Calculated properties

HSE06@PBE run on GaAlN2 (space group P3m1), +3% biaxial strain in the (0001) plane, other dimensions held finished: calculated bandgap energy = 3.34 eV
MACE-MPA-0+D3(BJ) (machine-learned potential) run on WMoS3Se (space group P3m1), -0.5% biaxial strain in the (0001) plane finished: strain energy per atom = 0.866 meV/atom, mean in-plane stress σ_∥ (positive = tensile) = -1.522 GPa
PBEsol0 run on B20 RuSi, under 6 GPa pressure (remark: doubtful: the step to a band edge, which was taken from another method's bands, may not hold here) finished: calculated bandgap energy = 1.35 eV; vs experimental value: RuSi (P213) at ambient pressure: band gap = 0.26 eV (electrical transport)
DFT (r2SCAN) run on In2Ga3As5 (space group Imm2), -1.6% biaxial strain in the (001) plane finished: maximum first-shell bond length around gallium = 2.470 Å, (001) out-of-plane strain = 1.470 %
DFT (LDA) run on Sn3PO4F3 (space group R3, #146), +0.5% (0001) biaxial strain (remark: doubtful) finished: CBM effective mass = 0.92 m0
GFN1-xTB (tight binding) run on rutile TiO2 (space group P4_2/mnm, #136), +3.6% shear deformation between [110] and [001] finished: lowest q = 0 optical phonon frequency ν_opt (minus sign if imaginary) = -184.8 cm^-1
PET-OMat-S (machine-learned potential) run on Co2Pd2Si3Ge (space group Pm) finished: lowest q = 0 optical phonon frequency ν_opt (minus sign if imaginary) = 108.8 cm^-1
MACE-MPA-0 (machine-learned potential) run on NaBaCeAsO6 (space group F-43m) (remark: without LO-TO splitting) finished: highest optical phonon frequency at Γ = 694 cm^-1
DFT (r2SCAN) run on SiC (space group Iba2) finished: mean atomic volume = 10.1 Å³/atom; vs experimental value: SiC (R3m): volume = 10.35 Å³/atom (diffraction)
DFT-PBEsol run on alpha-Ga2O3 (space group R-3c) finished: mass per unit volume = 6.394 g/cm^3, average nearest-neighbor distance = 1.932 Å, lattice constant a = 5.006 Å, unit-cell edge length c = 13.46 Å, smallest separation between any gallium atom and another atom = 1.932 Å; vs experimental value: density = 6.44 g/cm³ (alpha), a = 4.979, c = 13.429 Å (α (corundum type), 297 K, X-ray diffraction)
DFT-PBE run on TaWCN (space group Pmm2, #25), -1.5% [001] uniaxial strain finished: DOS within ~0.2 eV of E_F = 0.084 states/eV per atom, strain energy per atom = 4.407 meV/atom, axial stress under uniaxial loading (tensile positive) = -8.834 GPa
PBE+D3 run on Mg3P2 (space group P-3m1, #164) (remark: doubtful: it includes the strain energy of another functional's geometry) finished: ΔH_f = -0.71 eV per atom; vs experimental value: Mg3P2 (Ia-3): formation enthalpy = -464 kJ/mol, or -0.962 eV/atom (298 K)
DFT-PBE run on ZrMoN2 (space group P-3m1, #164), -2% [1-100] uniaxial strain finished: lattice constant a = 2.932 Å, unit-cell edge length c = 5.868 Å, mass per unit volume = 8.075 g/cm^3, average nearest-neighbor distance = 2.220 Å, shortest Zr–neighbor distance in the first coordination shell = 2.296 Å, maximum first-shell bond length around zirconium = 2.304 Å
DFT (r2SCAN) run on In3GaSe3S, 2D slab, isotropic in-plane strain of -1.5% (remark: without LO-TO splitting) finished: highest optical phonon frequency at Γ = 307 cm^-1
DFT (LDA) run on HfSnO4 (space group Cmmm, #65), -1.5% [010] uniaxial strain finished: calculated bandgap energy = 2.03 eV
DFT (LDA) run on NbCu (space group P-6m2, #187) finished: DOS within ~0.2 eV of E_F = 0.777 states/eV per atom, mean Fermi velocity ⟨v_F⟩ = 5.114 10⁵ m/s